First-principles data

We ran r²SCAN on tetragonal HgIr16Hf15La8 (P-4m2) (no spin) and found that its volume is 22 Å³ per atom.
As measured, GaInO3 (P63/mmc) has a volume of 11.42 Å³/atom (diffraction). When hexagonal GaInO3 (P63/mmc) is calculated with r²SCAN, the volume is 12 Å³ per atom.
When Sn5Sr3 (Cmcm) is measured, the volume is 30.90 Å³/atom (diffraction). When orthorhombic Sn5Sr3 (Cmcm) is calculated with r²SCAN, the volume is 32 Å³ per atom.
We ran r2SCAN+rVV10 on Sc6Se2S3 (C2/m) and found that its volume is 20 Å³ per atom.
When monoclinic TiCaGeO5 (C2/c) is calculated with HSE, the volume is 12 Å³ per atom.
When Bi2GeSe4 (R-3m) is calculated with r2SCAN+rVV10, the volume is 27 Å³ per atom.
We ran r²SCAN on monoclinic GaPdY2 (P21/m) and found that its volume is 23 Å³ per atom.
We ran r²SCAN on monoclinic PtAgTeO6 (C2/c) and found that its volume is 13 Å³ per atom.
We ran r2SCAN+rVV10 on rhombohedral In2MgSe2S2 (R-3m) and found that its volume is 26 Å³ per atom.
When K3OCl (Pnma) is calculated with r2SCAN+rVV10, the volume is 26 Å³ per atom.
When full-Heusler GaNbFe2 is calculated with r²SCAN, the volume is 14 Å³ per atom.
We ran r2SCANh on tetragonal Zn2CdMg28BaO32 (I4/mmm) and found that its volume is 10 Å³ per atom.
When hexagonal Sn4Co8Y3 (P63mc) is calculated with r²SCAN, the volume is 17 Å³ per atom.
When tetragonal Ga2TiMg (P4/mmm) is calculated with r²SCAN, the volume is 16 Å³ per atom.
As measured, Y2SrO4 (Pnma) has a volume of 14.58 Å³/atom (diffraction). When orthorhombic Y2SrO4 (Pnma) is calculated with HSEsol, the volume is 14 Å³ per atom.
We ran HSE on tetragonal InAgGeSe4 (I-4) and found that its volume is 27 Å³ per atom.
When orthorhombic Al7Cu5Th (Imm2) is calculated with r²SCAN, the volume is 15 Å³ per atom.
We ran r²SCAN on orthorhombic SnRa2 (Pnma) and found that its volume is 49 Å³ per atom.
When Pr24Mg7Ga (P4/mmm) (no spin) is calculated with r²SCAN, the volume is 32 Å³ per atom.
When orthorhombic LiWO6As (Pna21) is calculated with r²SCAN, the volume is 11 Å³ per atom.
We ran r2SCANh on orthorhombic Hf3LaN5 (Cmcm) and found that its volume is 13 Å³ per atom.
When orthorhombic W3Ta4Ti (Pmmm) is calculated with r²SCAN, the volume is 17 Å³ per atom.
When MnBe2Si (I-4m2) is calculated with r²SCAN, the volume is 10 Å³ per atom.
We ran HSE on triclinic Bi8La10O27 (P1) and found that its volume is 18 Å³ per atom.
When orthorhombic SnAu2SrS4 (I222) is calculated with r²SCAN, the volume is 26 Å³ per atom.
When Ni2P2O7 (P21/c) is measured, the volume is 10.71 Å³/atom (diffraction). When β-Ni2P2O7 is calculated with r2SCAN+U, the volume is 11 Å³ per atom.
Measurements on Gd2GeB2O8 (Pbcn) find a volume of 10.67 Å³/atom (293 K, diffraction). When monoclinic Gd2GeB2O8 (P21/c) is calculated with r²SCAN, the volume is 11 Å³ per atom.
When tetragonal CeGeSi (I41md) is calculated with r²SCAN, the volume is 22 Å³ per atom.
When monoclinic V2Sc2O7 (C2/m) is calculated with r2SCAN+U+rVV10, the volume is 13 Å³ per atom.
Experimentally, SnPtTi (F-43m) has a volume of 19.48 Å³/atom (diffraction). We ran r²SCAN on half-Heusler SnPtTi and found that its volume is 20 Å³ per atom.
We ran r²SCAN on tetragonal Ni31Fe (I4/mmm) and found that its volume is 11 Å³ per atom.
We ran r2SCAN+rVV10 on CuAu-I ordered GaInAs2 (P-4m2) and found that its volume is 25 Å³ per atom.